Crystal, Symmetry, System, Theory, Result, experiment
ZrHfSiGeO8, "I-4m2, tetragonal", -, DFT-LDA, length of lattice vector a 6.590 Å; lattice constant c 6.075 Å; ρ 6.274 g/cm^3; average distance from each atom to its closest neighbor 1.751 Å, -
GaAlPSb, Pmm2, -2% biaxial strain in the (010) plane, DFT (PBEsol), length of lattice vector a 4.007 Å; lattice constant b 4.148 Å; lattice constant c 5.686 Å; ρ 4.383 g/cm^3; average distance from each atom to its closest neighbor 2.441 Å; minimum first-shell distance around Sb 2.581 Å, -
TaTiO4, "Pmn21, orthorhombic", -2% biaxial strain in the (100) plane, DFT (PBE), length of lattice vector a 3.067 Å; lattice constant b 9.386 Å; lattice constant c 4.675 Å; ρ 7.225 g/cm^3; average distance from each atom to its closest neighbor 1.967 Å; minimum first-shell distance around O 1.918 Å, -
face-centered cubic Pt, -, -, DFT-LDA, length of lattice vector a 3.894 Å; ρ 21.95 g/cm^3; average distance from each atom to its closest neighbor 2.753 Å, "a = 3.92 Å (fcc), density 21.45 g/cm³ (native platinum)"
ReZrS3Te, "P3m1, trigonal", -, PBE+D3(BJ), length of lattice vector a 3.398 Å; lattice constant c 12.49 Å; ρ 6.664 g/cm^3; average distance from each atom to its closest neighbor 2.531 Å, -
SnHfSe2Te2, -, sheet, DFT (PBE), length of lattice vector a 3.877 Å; lattice constant b 7.020 Å; average distance from each atom to its closest neighbor 2.759 Å; thickness between the outermost atoms 3.414 Å; minimum first-shell distance around Sn 2.788 Å; longest Sn bond length in the first coordination shell 2.966 Å, -
ReSTe, "F-43m, cubic", -, DFT (PBE), length of lattice vector a 10.18 Å; ρ 8.704 g/cm^3; average distance from each atom to its closest neighbor 2.508 Å, "a = 10.044 Å (296 K, diffraction)"
Ga, Cmce, at 8 GPa, DFT (PBE), length of lattice vector a 4.373 Å; lattice constant b 7.482 Å; lattice constant c 4.402 Å; ρ 6.431 g/cm^3; average distance from each atom to its closest neighbor 2.432 Å; minimum first-shell distance around Ga 2.432 Å, "Ga (Cmce): a = 4.521, b = 7.662, c = 4.527 Å (293 K, on the paper's own axes); Ga (complex, Cmce) at ambient pressure: density 5.91 g/cm³ (298 K)"
Ti5CN4, "Immm, orthorhombic", -0.8% uniaxial strain along [001], DFT (PBE), length of lattice vector a 3.023 Å; lattice constant b 4.266 Å; lattice constant c 14.98 Å; ρ 5.285 g/cm^3; average distance from each atom to its closest neighbor 2.120 Å; minimum first-shell distance around N 2.118 Å, -
Co2Rh2Ru2TiTa, "Pmmm, orthorhombic", -2.4% biaxial strain in the (001) plane, DFT (PBEsol), length of lattice vector a 3.601 Å; lattice constant b 3.691 Å; lattice constant c 7.744 Å; ρ 12.18 g/cm^3; average distance from each atom to its closest neighbor 2.578 Å; minimum first-shell distance around Ta 2.578 Å, -
HfWTe4, "P3m1, trigonal", at 2 GPa, rev-vdW-DF2, length of lattice vector a 3.699 Å; lattice constant c 13.35 Å; ρ 9.164 g/cm^3; average distance from each atom to its closest neighbor 2.798 Å; minimum first-shell distance around Te 2.760 Å; longest Te bond length in the first coordination shell 2.842 Å, -
SiC, "R-3m, rhombohedral", -, rev-vdW-DF2, length of lattice vector a 2.851 Å; lattice constant c 39.00 Å; ρ 2.911 g/cm^3; average distance from each atom to its closest neighbor 1.810 Å; minimum Si–neighbor distance d_min 1.833 Å, SiC (phase not stated): density 3.17 g/cm³ (293 K)
ordered Hf0.5Ti0.5N, "P4/mmm, tetragonal", at 10 GPa, DFT (PBEsol), length of lattice vector a 3.061 Å; lattice constant c 4.319 Å; ρ 10.44 g/cm^3; average distance from each atom to its closest neighbor 2.160 Å; minimum first-shell distance around Ti 2.160 Å; longest Ti bond length in the first coordination shell 2.164 Å, -
LuRbSe2, "R-3m, rhombohedral", +3% uniaxial strain along [0001], DFT (PBE), length of lattice vector a 4.140 Å; lattice constant c 24.65 Å; ρ 5.695 g/cm^3; average distance from each atom to its closest neighbor 3.014 Å; minimum first-shell distance around Lu 2.854 Å; longest Lu bond length in the first coordination shell 2.854 Å, "unstrained LuRbSe2 (R-3m): a = 4.129, c = 23.614 Å (153 K, diffraction)"
ordered Ba0.5Ca0.5F2, "R-3m, rhombohedral", -, DFT (PBEsol), length of lattice vector a 4.129 Å; lattice constant c 19.98 Å; ρ 4.279 g/cm^3; average distance from each atom to its closest neighbor 2.410 Å, -
α-ZrSi, "Pnma, orthorhombic", -, DFT (PBEsol), length of lattice vector a 6.944 Å; lattice constant b 3.772 Å; lattice constant c 5.279 Å; ρ 5.731 g/cm^3; average distance from each atom to its closest neighbor 2.587 Å; minimum first-shell distance around Si 2.458 Å, "a = 6.993, b = 3.784, c = 5.3 Å (powder, Debye-Scherrer XRD, on the paper's own axes), density 5.56 g/cm³ (B27 orthorhombic)"
SrNbSbS6, P312, -1.5% uniaxial strain along [0001], DFT-LDA, length of lattice vector a 6.427 Å; lattice constant c 6.001 Å; ρ 3.826 g/cm^3; average distance from each atom to its closest neighbor 2.485 Å; minimum first-shell distance around S 2.418 Å; longest S bond length in the first coordination shell 2.496 Å, -
ordered WGe0.5Si1.5, "Cmmm, orthorhombic", -3% uniaxial strain along [100], DFT (PBEsol), length of lattice vector a 6.265 Å; lattice constant b 15.88 Å; lattice constant c 3.256 Å; ρ 10.75 g/cm^3; average distance from each atom to its closest neighbor 2.607 Å; minimum first-shell distance around W 2.591 Å, -
Zr2PbSrO6, "Pmm2, orthorhombic", -, DFT (PBEsol), length of lattice vector a 4.113 Å; lattice constant b 8.260 Å; lattice constant c 4.215 Å; ρ 6.648 g/cm^3; average distance from each atom to its closest neighbor 2.145 Å, -
BaTiO3, C2221, +1.6% biaxial strain in the (001) plane, DFT (PBEsol), length of lattice vector a 5.801 Å; lattice constant b 10.01 Å; lattice constant c 13.80 Å; ρ 5.798 g/cm^3; average distance from each atom to its closest neighbor 2.077 Å; minimum first-shell distance around Ba 2.764 Å, "unstrained BaTiO3 (perovskite, P4mm): density 6 g/cm³ (approximate)"
SnSiSe4, C2, -, DFT (PBEsol), length of lattice vector a 5.781 Å; lattice constant b 11.76 Å; lattice constant c 10.84 Å; ρ 4.191 g/cm^3; average distance from each atom to its closest neighbor 2.354 Å; β (conventional cell) 95.44 degrees, -
WC-type MoN, P-6m2, -, DFT (PBEsol), length of lattice vector a 2.846 Å; lattice constant c 2.827 Å; ρ 9.207 g/cm^3; average distance from each atom to its closest neighbor 2.168 Å, "a = 2.87, c = 2.81 Å (Bh); MoN (hexagonal): density 9.18 g/cm³ (theoretical (full) density)"
InCuAsCl, "I212121, orthorhombic", +1.2% biaxial strain in the (001) plane, DFT (PBEsol), length of lattice vector a 5.913 Å; lattice constant b 6.170 Å; lattice constant c 10.62 Å; ρ 4.948 g/cm^3; average distance from each atom to its closest neighbor 2.417 Å; minimum first-shell distance around Cu 2.328 Å, -
Al6NiCoRu, "P-3m1, trigonal", +1% biaxial strain in the (0001) plane, DFT (PBEsol), length of lattice vector a 4.060 Å; lattice constant c 19.53 Å; ρ 4.533 g/cm^3; average distance from each atom to its closest neighbor 2.438 Å; minimum first-shell distance around Ru 2.486 Å; longest Ru bond length in the first coordination shell 2.539 Å, -
MnW2LaO8, "P-1, triclinic", -, PBE+U, length of lattice vector a 7.317 Å; lattice constant b 7.634 Å; lattice constant c 7.768 Å, -
Ni2PdCoGe4, "Pm, monoclinic", -, DFT (PBEsol), length of lattice vector a 5.475 Å; lattice constant b 3.368 Å; lattice constant c 5.932 Å; ρ 8.703 g/cm^3; average distance from each atom to its closest neighbor 2.350 Å; β (conventional cell) 90.31 degrees, -
monoclinic WP2, -, -, DFT (PBEsol), length of lattice vector a 8.461 Å; lattice constant b 3.149 Å; lattice constant c 7.453 Å; ρ 9.420 g/cm^3; average distance from each atom to its closest neighbor 2.378 Å; β (conventional cell) 119.2 degrees, "a = 8.49, b = 3.162, c = 7.456 Å (alpha, monoclinic OsGe2-type, single crystal, single-crystal X-ray diffraction, on the paper's own axes), density 9.3 g/cm³ (α)"
α-Tl, -, -, DFT (PBE), length of lattice vector a 3.629 Å; lattice constant c 5.525 Å; ρ 10.77 g/cm^3; average distance from each atom to its closest neighbor 3.467 Å, "a = 3.46, c = 5.52 Å (hcp, 298 K), density 11.85 g/cm³ (α, hexagonal, 293 K)"
GeAs2S2Te2, Cm, at 4 GPa, r2SCAN meta-GGA, length of lattice vector a 12.73 Å; lattice constant b 5.443 Å; lattice constant c 11.05 Å; ρ 5.297 g/cm^3; average distance from each atom to its closest neighbor 2.413 Å, -
AlSbP2Br2, "P2/m, monoclinic", at 2 GPa, DFT (PBEsol), length of lattice vector a 4.600 Å; lattice constant b 3.839 Å; lattice constant c 7.662 Å; ρ 4.597 g/cm^3; average distance from each atom to its closest neighbor 2.447 Å; minimum first-shell distance around P 2.115 Å, -
CuCoTe4, "P21/c, monoclinic", -1.5% biaxial strain in the (001) plane, DFT (PBEsol), length of lattice vector a 6.312 Å; lattice constant b 6.229 Å; lattice constant c 6.379 Å; ρ 8.382 g/cm^3; average distance from each atom to its closest neighbor 2.534 Å; minimum first-shell distance around Cu 2.630 Å, -
AlTi, "P-6m2, hexagonal", -, DFT (PBE), length of lattice vector a 2.880 Å; lattice constant c 4.643 Å; ρ 3.728 g/cm^3; average distance from each atom to its closest neighbor 2.855 Å, AlTi (P4/mmm): density 3.91 g/cm³